orthorhombic Ca3MgO4 (calcium magnesium oxide) (Cmmm) / vdW-DF-cx / G_Hill 83.11 GPa / Young's modulus E in the Hill approximation 201.6 GPa / ν (Hill average) 0.213 / longitudinal acoustic velocity (polycrystalline average) 8.211 km/s / aggregate shear-wave velocity V_S 4.958 km/s / elastic-constant Debye temperature T_D 697.6 K
rhombohedral ordered Ba3Mo0.5W0.5O6 (R-3) / r2SCAN / G_Hill 22.41 GPa / Young's modulus E in the Hill approximation 61.92 GPa / elastic modulus C11 127.7 GPa / elastic modulus C12 65.56 GPa / elastic modulus C13 71.10 GPa / elastic modulus C33 115.1 GPa
tetragonal FeIr3Rh12 intermetallic (P4/mmm) / MACE-MPA-0 (machine-learned potential) / G_Hill 160.8 GPa / Young's modulus E in the Hill approximation 410.4 GPa / elastic modulus C11 469.3 GPa / elastic modulus C12 229.6 GPa / elastic modulus C13 224.8 GPa / elastic modulus C33 456.3 GPa
cubic TaIrGe (tantalum iridium germanide) (P-43m) / MACE-MPA-0 (machine-learned potential) / G_Hill 51.87 GPa / Young's modulus E in the Hill approximation 141.1 GPa / elastic modulus C11 233.5 GPa / elastic modulus C12 135.0 GPa / elastic modulus C44 53.67 GPa / highest Γ-point phonon frequency of the simulation cell 173.2 cm-1
tetragonal Rh2NiInC (rhodium nickel indium carbide) (P4/mmm) / HSE06 / G_Hill 71.72 GPa / Young's modulus E in the Hill approximation 194.8 GPa / elastic modulus C11 403.5 GPa / elastic modulus C12 174.0 GPa / elastic modulus C13 153.4 GPa / elastic modulus C33 314.8 GPa
tetragonal ordered Ta2W2.5Mo0.5 (P4/mmm) / EAM (force field) / G_Hill 110.0 GPa / Young's modulus E in the Hill approximation 288.0 GPa / elastic modulus C11 373.9 GPa / elastic modulus C12 188.2 GPa / elastic modulus C13 188.7 GPa / elastic modulus C33 377.9 GPa
orthorhombic Ca3MgF8 (calcium magnesium fluoride) (Immm) / PBE0 / G_Hill 26.35 GPa / Young's modulus E in the Hill approximation 70.56 GPa / mixing enthalpy with respect to P42/mnm MgF2 and P42/mnm CaF2 24.37 meV atom⁻¹ / ν (Hill average) 0.339 / longitudinal acoustic velocity (polycrystalline average) 6.220 km/s / aggregate shear-wave velocity V_S 3.070 km/s
ScIn2Ga2N5 (Cm) / PBEsol / G_Hill 60.98 GPa / Young's modulus E in the Hill approximation 161.7 GPa / ν (Hill average) 0.326 / longitudinal acoustic velocity (polycrystalline average) 6.289 km/s / aggregate shear-wave velocity V_S 3.196 km/s / elastic-constant Debye temperature T_D 448.2 K
Ba3CaAu2O4Cl2 (Pm) / SevenNet-0 (machine-learned potential) / G_Hill 16.05 GPa / Young's modulus E in the Hill approximation 43.71 GPa / highest Γ-point phonon frequency of the simulation cell 567.4 cm-1 / mixing enthalpy with respect to R-3m Ba2AuO2Cl and R-3m Ca2AuO2Cl 28.53 meV atom⁻¹ / ν (Hill average) 0.362 / longitudinal acoustic velocity (polycrystalline average) 3.701 km/s
Ga2AsBi (I-42d) / PBEsol / G_Hill 29.38 GPa / Young's modulus E in the Hill approximation 74.42 GPa / elastic modulus C11 81.36 GPa / elastic modulus C12 38.44 GPa / elastic modulus C13 39.79 GPa
ZrTiNbN3 (C2/c) / SevenNet-0 (machine-learned potential) / G_Hill 91.10 GPa / Young's modulus E in the Hill approximation 246.4 GPa / ν (Hill average) 0.352 / longitudinal acoustic velocity (polycrystalline average) 7.631 km/s / aggregate shear-wave velocity V_S 3.644 km/s / elastic-constant Debye temperature T_D 547.8 K
Ag2HgGeO2Te2 (C2) / PBEsol / G_Hill 14.37 GPa / Young's modulus E in the Hill approximation 40.01 GPa / highest Γ-point phonon frequency of the simulation cell 674.3 cm-1 / ν (Hill average) 0.392 / longitudinal acoustic velocity (polycrystalline average) 3.249 km/s / aggregate shear-wave velocity V_S 1.371 km/s
tetragonal calcium tungstate (CaWO4) (I41/a) / r2SCAN / G_Hill 38.00 GPa / Young's modulus E in the Hill approximation 99.21 GPa / elastic modulus C11 152.5 GPa / elastic modulus C12 68.30 GPa / elastic modulus C13 48.09 GPa / elastic modulus C33 135.7 GPa; vs observed: shear modulus 37.23 GPa (tetragonal, 293 K, Hill average of single-crystal elastic constants), Young's modulus 96 GPa, C11 143 GPa (single crystal, 293 K), C12 55.4 GPa (single crystal, 293 K), C13 56.17 GPa (300 K, ultrasound velocities), C33 128 GPa (single crystal, 293 K)
monoclinic AgSn2As3 (silver tin arsenide) (Cc) / r2SCAN / G_Hill 23.02 GPa / Young's modulus E in the Hill approximation 60.77 GPa / ν (Hill average) 0.320 / longitudinal acoustic velocity (polycrystalline average) 3.910 km/s / aggregate shear-wave velocity V_S 2.013 km/s / elastic-constant Debye temperature T_D 221.6 K
cubic ordered IrRhZnAl0.25In0.75 (P-43m) / r2SCAN / G_Hill 88.38 GPa / Young's modulus E in the Hill approximation 231.7 GPa / elastic modulus C11 292.8 GPa / elastic modulus C12 159.8 GPa / elastic modulus C44 106.9 GPa / mixing enthalpy with respect to P-43m IrRhZnAl and P-43m IrRhZnIn 32.80 meV atom⁻¹
trigonal SrIn2Ge2O8 (P-3) / MACE-MPA-0 (machine-learned potential) / G_Hill 20.76 GPa / Young's modulus E in the Hill approximation 56.75 GPa / elastic modulus C11 114.6 GPa / elastic modulus C12 61.27 GPa / elastic modulus C13 48.44 GPa / elastic modulus C33 97.96 GPa